Task: estimate the PBE+D3(BJ) result for ReZrSe4 (P-6m2, hexagonal).
Answer: volume 22 Å³ per atom

Q: What does PW91 give for Al4PAs3 (Cm, monoclinic)?
A: The longitudinal speed of sound in a polycrystal is 6.249 km/s, the transverse speed of sound in a polycrystal is 3.590 km/s and the elastic Debye temperature is 417.1 K.

Task: estimate the WC result for Cu2Ni (I4/mmm, tetragonal) (remark: doubtful).
Answer: density of states within about 0.2 eV of the Fermi level 0.633 states/eV per atom

Q: What does PBE give for Ag2IBr (Imma, orthorhombic)?
A: The volume is 27 Å³ per atom.

Task: estimate the SCAN result for Hf2CaBaO6 (P4mm, tetragonal) (remark: doubtful).
Answer: hole mass (harmonic mean over directions) 1.732 m_e

Task: estimate the LDA result for InZn2CuSe4 (I-42m, tetragonal).
Answer: formation energy -0.5 eV per atom

Measurements on unstrained ZnS (β, F-43m) find a band gap of 3.54 eV (300 K).
Task: estimate the PBE0@PBE result for zincblende ZnS (-1% equibiaxial strain in (111)).
Answer: theoretical smallest direct gap 4.101 eV

Q: What does PBEsol give for SnMgO2 (P21/m) (-1.5% biaxial strain in the (001) plane) (remark: doubtful)?
A: The hole mass (harmonic mean over directions) is 1.173 m_e.

Task: estimate the rev-vdW-DF2 result for CuAsH4 (Cmmm, orthorhombic) (at the lattice parameters of CuSbH4).
Answer: theoretical band gap 0.0 eV

Task: estimate the PBE+D3(BJ) result for MoNbS2Se2 (P-6m2, hexagonal).
Answer: density 5.937 g/cm³, mean distance to the nearest neighbour 2.499 Å, lattice constant a 3.277 Å, lattice constant c 12.35 Å and mean distance from the Mo site to its 6 nearest neighbours 2.430 Å

When unstrained InCuSe2 (I-42d) is measured, the volume is 24.26 Å³/atom (diffraction).
Task: estimate the PBE+D4 result for chalcopyrite InCuSe2 (+2.4% [110] uniaxial strain).
Answer: volume 25 Å³ per atom

Q: What does PBE+D3(BJ) give for ZrSnSe4 (P2/m) (-1.5% biaxial strain in the (100) plane) (remark: doubtful: the k-mesh, or the interpolation on it, may be too coarse)?
A: The density of states within about 0.2 eV of the Fermi level is 0.242 states/eV per atom.